Benchmark for K2GeSi6O15 (Cc)

Volume
- calculated, r2SCAN: 13.3 Å³/atom
- measured: 13.29 Å³/atom (diffraction)